Computed values

We ran PBE on MoFeAs<sub>2</sub> [Pmn2<sub>1</sub>] ((100)-plane biaxial strain: -1.5%) and found that its mean density of states in a window of roughly ±0.2 eV centred on E<sub>F</sub> is 0.551 states/eV per atom, its degree of spin polarisation around E<sub>F</sub> is -61.48 %, its largest single-site spin moment (m<sub>max</sub>) is 1.906 Bohr magnetons, its E<sub>strain</sub> is 5.520 meV atom⁻¹ and its average in-plane stress (tensile positive) is -3.937 GPa. When InYN<sub>2</sub> [R-3m] is calculated with revTPSS, the orientationally averaged effective hole mass (harmonic average) is 0.609 m0. We ran LDA on PbSi4C2Ge3 [R3m] (+2.4% biaxial strain in the (0001) plane) and found that its mean density of states in a window of roughly ±0.2 eV centred on E<sub>F</sub> is 0.198 states/eV per atom. We ran PBE+D3(BJ) on WSSe [Cm] ((100)-plane biaxial strain: +1.6%) and found that its orientationally averaged effective hole mass (harmonic average) is 0.677 m0, its E<sub>strain</sub> is 7.430 meV atom⁻¹ and its average in-plane stress (tensile positive) is 3.985 GPa. We ran r2SCAN on ordered ZnS<sub>0.2</sub>Te<sub>0.8</sub> [R3m] and found that its formation enthalpy is -0.60 eV per atom. We ran GFN1-xTB (tight binding) on SiC<sub>4</sub> [R3m] and found that its average volume per atom is 7.6 Å^3/atom. We ran PBEsol on AlAgCoTi [P4mm] ((001)-plane biaxial strain: -1.2%) and found that its unit-cell edge length a is 2.806 Å, its lattice constant c is 7.081 Å, its density ρ is 7.199 g/cc, its mean distance to the closest neighbouring atom is 2.547 Å, its distance from aluminum to the closest atom in its first coordination shell is 2.451 Å and its maximum first-shell bond length around aluminum is 2.981 Å. We ran PET-MAD-S 1.6 (machine-learned potential) on Al<sub>3</sub>PN<sub>4</sub> [P3m1] and found that its formation enthalpy is -0.94 eV per atom. When HgLi<sub>2</sub>SiTe<sub>4</sub> [I-42m] is calculated with r2SCAN, the average volume per atom is 30.6 Å^3/atom. When VTiCrN<sub>3</sub> [P3m1] is calculated with PBEsol (remark: doubtful: this method may have relaxed the cell to another structure than the given one), the average volume per atom is 8.6 Å^3/atom. When HfSi<sub>3</sub>C<sub>4</sub> [P3m1] is calculated with GFN1-xTB (tight binding), the average volume per atom is 12.5 Å^3/atom. We ran MACE-MPA-0 (machine-learned potential) on ZrCu [Cm] ((010)-plane biaxial strain: -3%) and found that its average volume per atom is 17.3 Å^3/atom. When SnPbCl<sub>6</sub> [R3] is calculated with PBEsol+D3(BJ), the average volume per atom is 27.0 Å^3/atom. We ran PET-MAD-S 1.6 (machine-learned potential) on BaMg4Si3 [P4/mmm] and found that its average volume per atom is 22.8 Å^3/atom. In the lab, it shows a volume of 22.90 Å³/atom (293 K, diffraction). We ran optB88-vdW on Sb<sub>4</sub>NBr [P3m1] and found that its formation enthalpy is 0.20 eV per atom. When NaCl-type HfC ([001]–[110] shear strain: +3.38%) is calculated with LDA, the mean density of states in a window of roughly ±0.2 eV centred on E<sub>F</sub> is 0.144 states/eV per atom, the E<sub>strain</sub> is 7.582 meV atom⁻¹ and the shear stress is 6.081 GPa. We ran PBE on L12 Pt<sub>3</sub>Ag [Pm-3m] (-1.5% strain applied along the [001] axis) and found that its average volume per atom is 16.0 Å^3/atom. Experiment gives unstrained Pt3Ag (Pm-3m) a volume of 14.83 Å³/atom (diffraction). We ran MS2 on TiNb3Ru8Al4 [R-3m] (+2.4% biaxial strain in the (0001) plane) and found that its mean density of states in a window of roughly ±0.4 eV centred on E<sub>F</sub> is 0.259 states/eV per atom, its E<sub>strain</sub> is 22.03 meV atom⁻¹ and its average in-plane stress (tensile positive) is 9.966 GPa. We ran PBEsol on CdTiPAs [R3m] (-1% biaxial strain in the (0001) plane) and found that its average volume per atom is 24.0 Å^3/atom. We ran PW91 on CuAgN [P6<sub>3</sub>/mmc] (P63/mmc symmetry prior to optimization) and found that its mean density of states in a window of roughly ±0.2 eV centred on E<sub>F</sub> is 0.619 states/eV per atom. When a sheet of NbSe<sub>2</sub> (biaxially strained in plane by -0.75%) is calculated with PBE (remark: without LO-TO splitting), the highest-frequency Γ mode without LO–TO splitting is 290 1/cm. We ran LDA on GaAg<sub>6</sub>Sb [Pmm2] and found that its mean density of states in a window of roughly ±0.2 eV centred on E<sub>F</sub> is 0.283 states/eV per atom. We ran PET-OMat-S (machine-learned potential) on TlIr<sub>2</sub>Si<sub>2</sub> [P-3m1] and found that its K<sub>0</sub> is 122 GPa. We ran PBEsol on WPCl [P-6m2] (at 1 GPa) and found that its mean density of states in a window of roughly ±0.2 eV centred on E<sub>F</sub> is 0.645 states/eV per atom. We ran PET-OMat-S (machine-learned potential) on Ta<sub>5</sub>C<sub>3</sub> [P6<sub>3</sub>/mcm] (remark: without LO-TO splitting) and found that its highest-frequency Γ mode without LO–TO splitting is 541 1/cm. When WP2 [I4/mmm] is calculated with r2SCAN+rVV10 (remark: doubtful: it includes the strain energy of another functional's geometry), the formation enthalpy is 0.07 eV per atom. When AlIn<sub>3</sub>P<sub>3</sub>As [Pmmm] is calculated with LDA, the mean density of states in a window of roughly ±0.2 eV centred on E<sub>F</sub> is 0.513 states/eV per atom. When GaIn<sub>2</sub>PSb<sub>2</sub> [Imm2] is calculated with PBE (remark: without LO-TO splitting), the highest-frequency Γ mode without LO–TO splitting is 288 1/cm. When SnNiZr [F-43m] (keeping the ZrPtSn lattice) is calculated with WC, the computed minimum vertical band gap is 0.906 eV. As measured, unstrained SnNiZr (half-Heusler, F-43m) has a smallest direct gap of 1.0 eV (single crystal, optical reflectivity with Kramers-Kronig analysis). When MoReTe<sub>4</sub> [P-6m2] is calculated with PBE, the mean density of states in a window of roughly ±0.2 eV centred on E<sub>F</sub> is 0.512 states/eV per atom, the degree of spin polarisation around E<sub>F</sub> is 29.67 % and the largest single-site spin moment (m<sub>max</sub>) is 0.551 Bohr magnetons. We ran PBE0@PBE on ordered Sn<sub>0.5</sub>Ge<sub>0.5</sub>O<sub>2</sub> [Pnc2] and found that its computed band gap is 3.91 eV. We ran PBE+D3(BJ) on In4TeSe2S [P3m1] and found that its unit-cell edge length a is 4.057 Å, its lattice constant c is 16.71 Å, its density ρ is 5.415 g/cc and its mean distance to the closest neighbouring atom is 2.673 Å.